Calculated properties

1. defect chalcopyrite mercury selenogallate: HSE06 theoretical least direct gap 1.90 eV, theoretical band gap with spin-orbit coupling 1.75 eV; vs experiment: smallest direct gap 1.95 eV (thiogallate, 300 K, optical), band gap 1.8 eV (powder, 295 K, diffuse reflectance)
2. Ti5Re2Zn (P4/mmm): r²SCAN net magnetic moment 0.00 μB/atom